Compound & Symmetry & System & Method & Remark & Result & observed \\
\hline
La$_{2}$Pd$_{2}$Sn(1 0 0) slab & P4/mbm, tetragonal & 11.7 Å thick & HSE06 & - & theoretical E$_{gap}$ 0.00 eV & - \\
In3AlAs2Sb2 & P3m1 & - & LDA & doubtful: it includes the strain energy of another functional's geometry & heat of formation -0.13 eV atom⁻¹ & - \\
Sc$_{2}$RhZn & Fm-3m, cubic & neutral rhodium vacancy defect (Vac$_{\mathrm{Rh}}$), supercell of 32 atoms & PBEsol & - & density of states within about 0.4 eV of the Fermi energy 0.669 states/eV per atom & - \\
ordered In$_{0.5}$Al$_{0.5}$As$_{0.25}$Sb$_{0.75}$(11-20) slab & P3m1, trigonal & 8.8 Å thick & HSE06 & - & VBM depth below vacuum 5.31 eV & - \\
HfCo$_{4}$Al$_{3}$ & P4/mmm, tetragonal & neutral cobalt on the hafnium site (Co$_{\mathrm{Hf}}$), supercell of 32 atoms & PBEsol & doubtful & total spin magnetic moment of the cell 5.666 μ_B & - \\
Hf3Zr3C4N2 & P-3m1 & neutral Hf vacancy (next to 6 C), 36-atom cell & r2SCAN & - & density of states within about 0.4 eV of the Fermi energy 0.158 states/eV per atom & - \\
TaV$_{2}$N(0 0 1) slab & C2/m, monoclinic & 11.3 Å thick & AM05 & - & density of states within about 0.2 eV of the Fermi energy 0.789 states/eV per atom; DOS spin polarization near E$_{F}$ -13.93 %; maximum spin magnetic moment on a single atom 1.438 μ_B & - \\
SnCdHg2S4 & I-4 & - & PBEsol & - & heat of formation -0.29 eV atom⁻¹ & - \\
BaAu$_{2}$GaGe(1 0 0) slab & P4/nmm, tetragonal & 9.2 Å thick & HSE06 & doubtful: it includes the strain energy of another functional's geometry & surface energy γ 0.75 J m-2 & - \\
BaCaMg & C2/m, monoclinic & zirconium atom occupying a calcium lattice site (Zr$_{\mathrm{Ca}}$), 1 of 12 replaced & TM & doubtful: it includes the strain energy of another functional's geometry & substitutional energy 1.63 eV & - \\
Ti$_{2}$RuRh & Fm-3m, cubic & neutral ruthenium vacancy defect (Vac$_{\mathrm{Ru}}$), relative to the pure elements, supercell of 32 atoms & PBEsol & - & E$_{form}$ 1.87 eV & - \\
ordered W$_{0.25}$Mo$_{0.75}$P$_{1.5}$As$_{0.5}$ & Cm, monoclinic & - & PBEsol & - & elastic Debye temperature θ$_{D}$ 556.6 K & - \\
Sc$_{2}$MoAl$_{3}$ & R-3m, rhombohedral & hafnium atom occupying a scandium lattice site (Hf$_{\mathrm{Sc}}$), 1 of 16 replaced & rev-vdW-DF2 & - & density of states within about 0.4 eV of the Fermi energy 0.750 states/eV per atom & - \\
PdPtSn$_{2}$S$_{8}$ & P-1, triclinic & - & r2SCAN+D3(BJ) & - & hole effective mass (harmonic mean over directions) 0.654 m_0; Hill shear modulus 28.80 GPa; modulus of elasticity (Hill average) 71.54 GPa; mixing enthalpy with respect to C2/m PdSnS$_{4}$ and C2/m PtSnS$_{4}$ 0.062 meV/atom; ν (Hill average) 0.242 & - \\
Cu3Au-type NbIr$_{3}$ & - & iron atom occupying a niobium lattice site (Fe$_{\mathrm{Nb}}$), 1 of 8 replaced & PBEsol & - & substitutional energy 2.50 eV & - \\
NbFeNiGa & I-4m2, tetragonal & - & r2SCAN & - & a-axis lattice constant 3.880 Å; c-axis lattice parameter 6.856 Å; D$_{calc}$ 8.920 g/cc; average nearest-neighbor distance ⟨d$_{NN}$⟩ 2.589 Å; shortest interatomic contact 2.589 Å & - \\
Bi2Sb2S3Se3 & Pmc21 & - & rVV10 & - & heat of formation -0.36 eV atom⁻¹ & - \\
cubic titanium trialuminide & - & vanadium atom occupying a titanium lattice site, 1 of 8 replaced & optPBE-vdW & - & substitutional energy 0.98 eV & - \\
V$_{3}$Mo$_{2}$Rh(1 0 1) slab & P4/mmm, tetragonal & 11.5 Å thick & LDA & - & density of states within about 0.2 eV of the Fermi energy 0.925 states/eV per atom & - \\
Be$_{3}$HgTe$_{3}$S & R3m, rhombohedral & - & r2SCAN & - & hole effective mass (harmonic mean over directions) 0.297 m_0; Hill shear modulus 30.60 GPa; modulus of elasticity (Hill average) 78.16 GPa; mixing enthalpy with respect to P-43m Be$_{3}$HgTe$_{4}$ and P-43m Be$_{3}$HgS$_{4}$ 54.17 meV/atom; ν (Hill average) 0.277; longitudinal wave velocity of the polycrystalline aggregate 4.165 km s⁻¹ & - \\
TiCu2Al & Fm-3m & - & MACE-MPA-0 (machine-learned potential) & - & atomic volume 13.7 Å3/atom & volume 13.66 Å³/atom (diffraction) \\
Rb$_{2}$VCl$_{3}$F(1 0 0) slab & Immm, orthorhombic & 6.3 Å thick & PBEsol+DMFT & not the ground state & maximum dynamically screened moment of a d shell in the paramagnetic state 2.967 μ_B; largest unscreened (instantaneous) d-shell local moment 3.017 μ_B & - \\
Pb3TeO4I2 & Amm2 & - & PBEsol & - & elastic Debye temperature θ$_{D}$ 203.4 K & - \\
FeBiO4 & Cmmm & neutral H interstitial, 24-atom cell & HSE06 & - & density of states within about 0.4 eV of the Fermi energy 0.070 states/eV per atom; DOS spin polarization near E$_{F}$ -63.50 %; total spin magnetic moment of the cell 19.29 μ_B; maximum spin magnetic moment on a single atom 4.173 μ_B & - \\